DFT-PBEsol predicts that L21 HfRh₂In has a V/N of 16.4 A^3/atom.

optB88-vdW predicts that rock-salt NaCl ((001) biaxial strain, ε = -0.75%) has a V/N of 21.6 A^3/atom. Experimentally, unstrained NaCl (Fm-3m) has a volume of 22.42 Å³/atom (295 K, diffraction).

DFT-PBE gives hexagonal W₂CSi [No. 187] a V/N of 12.6 A^3/atom.

EAM (force field) predicts that 2H-elemental silver (under 3 GPa) has a V/N of 16.6 A^3/atom. Measurements on Ag (P63/mmc) at ambient pressure find a volume of 17.81 Å³/atom (diffraction).

SevenNet-l3i5 (machine-learned potential) predicts that Zr2Ni [I4/mcm] has a V/N of 18.5 A^3/atom. Experiment gives it a volume of 18.47 Å³/atom (diffraction).

PET-OMat-S (machine-learned potential) predicts that zinc-blende ZnSe ((111) biaxial strain, ε = +2%) has a V/N of 24.3 A^3/atom. In experiments on unstrained ZnSe (F-43m), the volume is 22.55 Å³/atom (diffraction).

MACE-MPA-0 (machine-learned potential) gives fcc copper a V/N of 12.1 A^3/atom. In the lab, it shows a volume of 11.49 Å³/atom (180 K, diffraction).

DFT-r2SCAN gives MgAgAs-type ScAuSn a V/N of 22.6 A^3/atom. Experimentally, it has a volume of 22.04 Å³/atom (diffraction).

PET-OMAD-S (machine-learned potential) gives tetragonal Sc₂SN [No. 123] a V/N of 14.1 A^3/atom.

PET-MAD-S 1.6+D3(BJ) (machine-learned potential) gives cubic CsK₂P [No. 225] a V/N of 32.4 A^3/atom.

DFT-PBEsol gives rhombohedral B₂AsSb [No. 160] (+3% [0001] uniaxial strain) a V/N of 16.1 A^3/atom.

rSCAN predicts that cubic strontium chloride has a V/N of 28.4 A^3/atom. In the lab, it shows a volume of 28.30 Å³/atom (diffraction).

PET-OMat-S (machine-learned potential) predicts that cubic NbV [No. 221] has a V/N of 16.0 A^3/atom.

vdW-DF-C09 predicts that B2 MgAu [Pm-3m] has a V/N of 17.5 A^3/atom. As measured, it has a volume of 17.48 Å³/atom (diffraction).

DFT (LDA) predicts that rock-salt magnesia has a V/N of 9.0 A^3/atom. Experimentally, MgO (Fm-3m) has a volume of 9.34 Å³/atom (diffraction).

DFT-PBEsol predicts that Na3OCl [Pm-3m] (+1.5% biaxial strain in the (001) plane) has a V/N of 18.5 A^3/atom. Experiment gives unstrained Na3OCl (Pm-3m) a volume of 18.18 Å³/atom (diffraction).

DFT-PBE predicts that orthorhombic ordered Ta₀.₇₅Nb₀.₂₅C [No. 65] has a V/N of 11.2 A^3/atom.

vdW-DF-cx predicts that cubic Mo₃TiN₄ [No. 221] has a V/N of 9.8 A^3/atom.

revTPSS gives Mg3Sb2 [P-3m1] a V/N of 26.1 A^3/atom. Experiment gives it a volume of 26.18 Å³/atom (diffraction).

DFT-PBEsol gives rutile osmium dioxide (under 2.5 GPa) a V/N of 10.6 A^3/atom. In experiments on OsO2 (P42/mnm) at ambient pressure, the volume is 10.75 Å³/atom (diffraction).

DFT-PBE predicts that rock-salt HfC [Fm-3m] (-1% biaxial strain in the (110) plane) has a V/N of 12.4 A^3/atom.

DFT (LDA) predicts that cubic gallium(III) arsenide has a V/N of 22.3 A^3/atom. In experiments on it, the volume is 22.59 Å³/atom (diffraction).

AM05 predicts that vacancy-ordered double perovskite cesium tin(IV) chloride ((001) biaxial strain, ε = +1%) has a V/N of 34.2 A^3/atom. In the lab, unstrained Cs2SnCl6 (Fm-3m) shows a volume of 30.78 Å³/atom (diffraction).

PET-OMAD-S (machine-learned potential) gives cubic MgBNi₃ [No. 221] a V/N of 11.1 A^3/atom.

DFT-PBEsol gives CaZn5 [P6/mmm] a V/N of 16.7 A^3/atom.

DFT (LDA) predicts that B1 scandium antimonide (under 3 GPa) has a V/N of 22.8 A^3/atom. When ScSb (Fm-3m) at ambient pressure is measured, the volume is 25.05 Å³/atom (diffraction).

DFT-r2SCAN gives hexagonal ZrMoNb₂N₄ [No. 187] a V/N of 10.8 A^3/atom.

DFT (LDA) predicts that cubic Au (gold) [No. 225] has a V/N of 16.6 A^3/atom. In the lab, it shows a volume of 16.88 Å³/atom (293 K, diffraction).

PET-OMAD-S (machine-learned potential) gives L12 PtCu₃ a V/N of 12.3 A^3/atom.

PET-OMat-S+D3(BJ) (machine-learned potential) gives zinc-blende ZnO a V/N of 12.1 A^3/atom. Measurements on ZnO (P63mc) find a volume of 11.90 Å³/atom (293 K, diffraction).

DFT-r2SCAN predicts that Ti2NbCN2 [I4/mmm] has a V/N of 10.1 A^3/atom.

MACE-MPA-0 (machine-learned potential) gives D022 vanadium trialuminide [No. 139] (-1.6% [110] uniaxial strain) a V/N of 14.0 A^3/atom.